Simulation summary

* MgS in F-43m, cubic: DD-r2SCANH calculated band gap E$_{g}$ 5.70 eV
* Y$_{2}$TeSe$_{2}$ in Pnma, orthorhombic: HSE06 calculated band gap E$_{g}$ 0.97 eV
* Sc15IrW16N48 in P1: HSE06 calculated band gap E$_{g}$ 1.81 eV
* YSc(BO$_{3}$)$_{2}$ in R-3, rhombohedral: HSE06 calculated band gap E$_{g}$ 6.62 eV
* BiMg$_{15}$Si$_{8}$O$_{32}$ in R-3m, rhombohedral: r2SCAN0 calculated band gap E$_{g}$ 2.91 eV
* K$_{8}$Li$_{8}$Pb$_{7}$GeF$_{48}$ in P312, trigonal: PBE0 calculated band gap E$_{g}$ 6.70 eV
* Pd$_{4}$Au$_{4}$In in I4/mmm, tetragonal: r2SCAN calculated band gap E$_{g}$ 0.00 eV
* zircon (ZrSiO$_{4}$): DD-RSH-CAM with spin-orbit coupling calculated band gap E$_{g}$ 8.04 eV; vs experiment: band gap = 6.5 eV (body-centred tetragonal, approximate)
* In3AlP4 in P-43m: HSE06 calculated band gap E$_{g}$ 2.07 eV; vs experiment: In3AlP4 (alloy, P63mc): band gap = 2.05 eV (nanostructure, 300 K, cathodoluminescence)
* Rb$_{2}$AgPS$_{4}$ in P-1, triclinic: r2SCAN calculated band gap E$_{g}$ 2.70 eV; vs experiment: band gap = 2.6 eV (298 K, diffuse reflectance)
* MgHg8Cd7O16 in C2/m: HSE06 calculated band gap E$_{g}$ 2.12 eV
* Sc$_{2}$NS in P6$_{3}$/mmc, hexagonal: r2SCAN calculated band gap E$_{g}$ 0.00 eV